Computed values

1. TaNO (space group C2/m), +2.4% biaxial strain in the (100) plane, other dimensions held: DD-r2SCANH calculated minimum vertical band gap 3.620 eV; vs expt.: unstrained TaNO (C2/m): smallest direct gap = 2.59 eV (powder, optical)
2. MgYZr2C (space group P4/mmm): AM05 average volume per atom 20.4 Å³/atom